DFT results

## C13H11BrF3NO4 (P-1)
r2SCAN+rVV10 results
volume: 10.4 Å³/atom

## TiVGa2 (P4/mmm)
r2SCAN meta-GGA results
volume: 14.9 Å³/atom

## Rb2ScGaBr6 (R-3)
r2SCAN+rVV10 results
volume: 33.5 Å³/atom

## Tl3Ce2BiSe6 (C2/m)
r2SCAN+rVV10 results
volume: 30.5 Å³/atom

## Hf4AgN2 (Cmcm)
r2SCAN meta-GGA results
volume: 15.4 Å³/atom

## CsRbGeSeS2 (C2/m)
r2SCAN+rVV10 results
volume: 33.1 Å³/atom

## YCoAs2 (P4/nmm)
r2SCAN meta-GGA results
volume: 18.2 Å³/atom

## Sc4Ir2Cu3 (P-3m1)
r2SCAN meta-GGA results
volume: 16.4 Å³/atom

## GdNiC2 (Amm2)
r2SCAN meta-GGA results
volume: 12.4 Å³/atom

## CaB8O11(OH)4 (P21)
r2SCAN meta-GGA results
volume: 10.3 Å³/atom
lab value: volume 10.31 Å³/atom (120 K, diffraction)

## LiAgTcF6 (P-31c)
r2SCAN meta-GGA results
volume: 13.8 Å³/atom

## K2TeF6 (P31c)
r2SCAN meta-GGA results
volume: 16.4 Å³/atom

## La2PdAg (P2_1/m)
r2SCAN meta-GGA results
volume: 27.3 Å³/atom

## CaLa2GeO6 (R-3)
r2SCAN meta-GGA results
volume: 13.1 Å³/atom

## C13H19N5O3 (P-1)
r2SCAN+rVV10 results
volume: 8.8 Å³/atom

## Hf2ZrZnN (Cmcm)
r2SCAN meta-GGA results
volume: 16.5 Å³/atom

## SrRh2Ga3 (P6/mmm)
r2SCAN meta-GGA results
volume: 18.2 Å³/atom

## EuNiSi2 (Cmcm)
r2SCAN meta-GGA results
volume: 17.1 Å³/atom

## InSn3Te4 (P4/mmm)
r2SCAN+rVV10 results
volume: 31.2 Å³/atom

## Ti5Nb2Co2Pd (P4/mbm)
r2SCAN meta-GGA results
volume: 15.8 Å³/atom

## CoMnSe2 (P-4m2)
r2SCAN+rVV10 results
volume: 21.9 Å³/atom

## La4GaSeS2 (P2/m)
r2SCAN+rVV10 results
volume: 27.5 Å³/atom

## LaNb8O14 (Pbam)
r2SCAN meta-GGA results
volume: 12.3 Å³/atom

## TaNbRuPt (Pmmm)
r2SCAN meta-GGA results
volume: 15.9 Å³/atom

## CaLaAgZn (F-43m)
r2SCAN meta-GGA results
volume: 25.9 Å³/atom

## RbK2SbF6 (R3)
r2SCAN meta-GGA results
volume: 19.3 Å³/atom

## VNi2Ir (I-4m2)
r2SCAN meta-GGA results
volume: 12.0 Å³/atom

## LiVPt6 (P4/mmm)
r2SCAN meta-GGA results
volume: 14.4 Å³/atom

## Ra2AcSbO6 (R-3)
r2SCAN meta-GGA results
volume: 17.3 Å³/atom

## Sc6Sn2Sb (P-62m)
r2SCAN meta-GGA results
volume: 23.9 Å³/atom

## CaCu4Zn8 (I4/mmm)
r2SCAN meta-GGA results
volume: 14.4 Å³/atom

## Co5Cr3O16 (Cm)
r2SCAN+U results
volume: 9.7 Å³/atom